orthorhombic distrontium cuprate (Sr$_{2}$CuO$_{3}$) (space group Immm), (001)-oriented surface, t$_{film}$ = 12.5 Å
functional: PBEsol
work function: 2.14 eV

TaS2 (space group R-3m), sheet, 4 layers
functional: LDA
work function: 5.36 eV
experimental value: TaS2 (P63/mmc): work function = 5.6 eV

ruthenium (Ru), (111)-oriented film, ca. 13 Å thick, outermost ruthenium exchanged for palladium
functional: LDA
work function: 5.31 eV

WSn2 (space group P6222), (0001) surface, 5.0 Å film
functional: r²SCAN
work function: 4.45 eV

4H-silver (0001) surface, t$_{film}$ = 7.0 Å
functional: PBEsol
remark: doubtful: the k-mesh, or the interpolation on it, may be too coarse
work function: 4.73 eV
experimental value: Ag (phase not stated): work function = 4.26 eV (relatively uncertain, photoemission)

orthorhombic ordered Hf$_{0.5}$Ti$_{0.5}$Si (010) surface (space group Pmc2$_{1}$), t$_{film}$ = 10.2 Å
functional: vdW-DF-cx
work function: 3.73 eV

monoclinic AgAl$_{3}$ (010) surface (space group C2/m), t$_{film}$ = 8.9 Å
functional: PBE
work function: 3.99 eV

orthorhombic TaNbW$_{2}$Si$_{8}$ (010) surface (space group Cmm2), t$_{film}$ = 12.0 Å
functional: PBE
work function: 4.39 eV